DFT results

HSE gives oxygen substituting for nitrogen (O_N) (next to 4 In) in tetragonal InGaN2 (P-4m2) (on 1 of 16 sublattice sites) a calculated widest gap near the Fermi level of 0.955 eV and a calculated gap between filled and empty levels of 0.000 eV. In experiments on In0.5Ga0.5N (alloy, wurtzite, P63mc), the band gap is 1.75 eV (film, 295 K, optical absorption).

HSE06+D3(BJ) gives a neutral chlorine vacancy defect (v_Cl) in trigonal SbTeCl (P3m1) (cell size N_atoms = 27) a calculated widest gap near the Fermi level of 0.458 eV and a calculated gap between filled and empty levels of 0.000 eV.

HSE gives arsenic substituting for oxygen (As_O) (next to 1 Te) in γ-tellurium dioxide (on 1 of 16 sublattice sites) a calculated widest gap near the Fermi level of 1.491 eV, a calculated gap between filled and empty levels of 1.491 eV, a net spin moment of the cell of 1 μB and a largest spin moment on one atom of 0.516 μB. In experiments on undoped TeO2 (amorphous), the optical gap is 3.79 eV (bulk glass).

MN12-SX predicts that rhombohedral Ba2LaTaO6 (R-3) has a calculated widest gap near the Fermi level of 5.297 eV and a calculated gap between filled and empty levels of 5.297 eV.

DD-RSH-CAM gives lanthanum substituting for scandium (La_Sc) in delafossite ScCuO2 (R-3m) (on 1 of 13 sublattice sites) a calculated widest gap near the Fermi level of 4.558 eV and a calculated gap between filled and empty levels of 4.558 eV. In experiments on undoped ScCuO2 (3-layer polytype, R-3m), the optical gap is 3.88 eV (powder, UV-vis absorption spectra).

GGA-PBEsol predicts that tellurium substituting for arsenic (Te_As) in monoclinic Cd2Ge2P3As (C2) (on 1 of 4 sublattice sites) has a calculated widest gap near the Fermi level of 0.403 eV and a calculated gap between filled and empty levels of 0.000 eV.

HSE predicts that magnesium substituting for silicon (Mg_Si) in wurtzite-derived beryllium silicon nitride (on 1 of 16 sublattice sites) has a calculated widest gap near the Fermi level of 5.200 eV, a calculated gap between filled and empty levels of 0.288 eV, a net spin moment of the cell of 2 μB and a largest spin moment on one atom of 0.470 μB.

HSE gives Al5P3AsSb (R3m) a calculated widest gap near the Fermi level of 0.721 eV and a calculated gap between filled and empty levels of 0.721 eV.

GGA-PBEsol gives sulfur substituting for fluorine (S_F) in cubic LaCrF6 (Fm-3m) (on 1 of 24 sublattice sites) a calculated widest gap near the Fermi level of 1.258 eV and a calculated gap between filled and empty levels of 0.180 eV.

HSE12s predicts that a substitutional germanium atom (Ge_C) in rhombohedral graphite (carbon) (R-3m) (on 1 of 50 sublattice sites) has a calculated widest gap near the Fermi level of 0.380 eV and a calculated gap between filled and empty levels of 0.380 eV. Measurements on C (diamond, Fd-3m) find a band gap of 5.45 eV (undoped).

HSE predicts that Te substituting for Sn in pyrite-type SnO2 (Pa-3) (1 in 8) has a calculated widest gap near the Fermi level of 2.485 eV and a calculated gap between filled and empty levels of 2.485 eV. When undoped SnO2 (phase not stated) is measured, the band gap is 3.6 eV (macroscopic bulk).

HISS predicts that a neutral hydrogen interstitial (H_i) in trigonal CsGaBiH (P3m1) (cell size N_atoms = 36) (remark: doubtful) has a calculated widest gap near the Fermi level of 0.206 eV and a net spin moment of the cell of 1 μB.

LDA gives a sheet of GaSe a calculated widest gap near the Fermi level of 1.666 eV and a calculated gap between filled and empty levels of 1.666 eV.

HSE predicts that Fe substituting for Ta in a sheet of HfTaS3Se (1 in 6) has a calculated widest gap near the Fermi level of 0.658 eV and a calculated gap between filled and empty levels of 0.000 eV.

HSE12s predicts that rhombohedral In2Al5P3As4 (R3m) has a calculated widest gap near the Fermi level of 1.897 eV and a calculated gap between filled and empty levels of 1.897 eV.

GW (G0W0 from r2SCAN) predicts that tellurium substituting for sulfur (Te_S) in 2H-zinc sulfide (25% Te doping) has a calculated widest gap near the Fermi level of 1.427 eV and a calculated gap between filled and empty levels of 1.427 eV. Experiment gives undoped ZnS (2H, P63mc) a band gap of 3.91 eV (2 K, gap at Gamma).

HSE predicts that manganese substituting for copper (Mn_Cu) in tetragonal BaCu2O2 (I4_1/amd) (on 1 of 12 sublattice sites) has a calculated widest gap near the Fermi level of 1.069 eV, a calculated gap between filled and empty levels of 0.863 eV, a net spin moment of the cell of 4 μB and a largest spin moment on one atom of 3.586 μB.

HSE gives arsenic substituting for bismuth (As_Bi) in monoclinic YBiO3 (C2/c) (on 1 of 8 sublattice sites) a calculated widest gap near the Fermi level of 4.246 eV and a calculated gap between filled and empty levels of 4.246 eV. Measurements on YBiO3 (defective fluorite-type cubic, Fm-3m) find a smallest direct gap of 3.6 eV (film, spectroscopic ellipsometry and optical transmission).

DD-r2SCANH predicts that nickel substituting for silicon (Ni_Si) in cubic SiN2 (Pa-3) (on 1 of 16 sublattice sites) has a calculated widest gap near the Fermi level of 3.832 eV and a calculated gap between filled and empty levels of 3.576 eV.

HSE gives a neutral calcium interstitial (Ca_i) in tetragonal CaSnN2 (I-42d) (cell size N_atoms = 32) a calculated widest gap near the Fermi level of 1.717 eV and a calculated gap between filled and empty levels of 1.717 eV. In experiments on undoped CaSnN2 (R-3m), the band gap is 2.3 eV (UV-vis diffuse reflectance).

HISS predicts that germanium substituting for bismuth (Ge_Bi) (3-fold site) in HP-bismuth oxide (P31c) (on 1 of 16 sublattice sites) (remark: doubtful: the cell isn't fully relaxed) has a calculated widest gap near the Fermi level of 2.507 eV, a calculated gap between filled and empty levels of 2.507 eV, a net spin moment of the cell of 1 μB and a largest spin moment on one atom of 0.140 μB. As measured, undoped Bi2O3 (tetragonal) has a band gap of 2.78 eV.

AK13 gives monoclinic Na5GaGe2 (P2_1/m) a calculated widest gap near the Fermi level of 1.156 eV and a calculated gap between filled and empty levels of 1.156 eV.

mTASK predicts that orthorhombic barium peroxide (Cmce) has a calculated widest gap near the Fermi level of 4.845 eV and a calculated gap between filled and empty levels of 4.845 eV.

DD-PBE0 predicts that a neutral calcium vacancy defect (v_Ca) in orthorhombic Ca2TiO4 (Fddd) (cell size N_atoms = 28) (remark: doubtful: the run may have ended in a false, metastable or unconverged electronic or spin state) has a calculated widest gap near the Fermi level of 4.266 eV, a calculated gap between filled and empty levels of 0.000 eV and a largest spin moment on one atom of 0.456 μB.

HSE gives a neutral magnesium vacancy defect (v_Mg) in orthorhombic magnesium molybdate (Cmcm) (cell size N_atoms = 36) a calculated widest gap near the Fermi level of 3.021 eV, a calculated gap between filled and empty levels of 2.056 eV, a net spin moment of the cell of 2 μB and a largest spin moment on one atom of 0.567 μB. Experiment gives undoped MgMoO4 (C2/m) a band gap of 4.97 eV (single crystal, optical absorption edge).

GGA-PBEsol predicts that a neutral oxygen vacancy defect (v_O) (site 2 of 3) in orthorhombic tantalum pentoxide (Cmcm) (cell size N_atoms = 42) has a calculated widest gap near the Fermi level of 3.170 eV and a calculated gap between filled and empty levels of 0.000 eV. Experiment gives undoped Ta2O5 (phase not stated) a band gap of 3.85 eV (crystalline).

evGW0@r2SCAN predicts that Nb substituting for Sn in Cu2ZnSnS4 (Pmn21) (1 in 4) has a calculated widest gap near the Fermi level of 0.603 eV.

HSE predicts that hydrogen substituting for oxygen (H_O) (next to 1 Cu and 2 Mo) in copper molybdate-III (12.5% H doping) (remark: not the ground state; doubtful) has a calculated widest gap near the Fermi level of 1.535 eV.

DD-PBE0 gives a neutral oxygen vacancy defect (v_O) (site 8 of 8) in monoclinic Sc3Cd2InO8 (Cm) (cell size N_atoms = 28) a calculated widest gap near the Fermi level of 3.382 eV and a calculated gap between filled and empty levels of 3.382 eV.

HSE gives Ga substituting for Sn in SiSn (F-43m) (1 in 16) a calculated widest gap near the Fermi level of 1.042 eV and a calculated gap between filled and empty levels of 0.000 eV.

HSE gives rhombohedral Pb2SeTe (R3m) a calculated widest gap near the Fermi level of 1.396 eV and a calculated gap between filled and empty levels of 1.396 eV. In the lab, PbSe0.5Te0.5 (alloy, Fm-3m) shows a band gap of 0.3 eV (300 K, optical gap).

HSE predicts that S substituting for Cl (site 2 of 2) in Rb2NiCl5 (I4mm) (1 in 20) has a calculated widest gap near the Fermi level of 1.431 eV, a calculated gap between filled and empty levels of 1.431 eV, a net spin moment of the cell of 5 μB and a largest spin moment on one atom of 0.972 μB.